DFT results

compound	space group	case	functional	remark	result	lab value
face-centered cubic Co	-	-	DFT (PBE)	-	electronic density of states near the Fermi level (within about 0.4 eV) 1.147 states/eV per atom; spin polarization ratio near the Fermi energy -68.72 %; arithmetic mean of the Voigt and Reuss shear moduli 99.21 GPa; E$_{Hill}$ 256.2 GPa; stiffness matrix element C11 283.7 GPa; stiffness matrix element C12 164.6 GPa	Young's modulus = 199.7 GPa (β (fcc), 298 K), C11 = 225 GPa (298 K), C12 = 160 GPa (298 K); Co (P63/mmc): shear modulus = 79 GPa
NbMoSe$_4$	-	gallium-on-niobium substitution (Ga$_\text{Nb}$) in a sheet, 16.7% Ga substitution	DFT (PBEsol)	doubtful	electronic density of states near the Fermi level (within about 0.4 eV) 0.483 states/eV per atom	-
Zr$_6$CN$_3$	R3	neutral vacant nitrogen site (Va$_\text{N}$) (site 1 of 3), supercell size: 30 atoms	DFT (PBEsol)	-	electronic density of states near the Fermi level (within about 0.4 eV) 0.588 states/eV per atom	-
TiS$_2$	-	aluminum-on-titanium substitution (Al$_\text{Ti}$) in a sheet, 14.3% Al substitution	GFN1-xTB (tight binding)	-	electronic density of states near the Fermi level (within about 0.4 eV) 0.455 states/eV per atom	-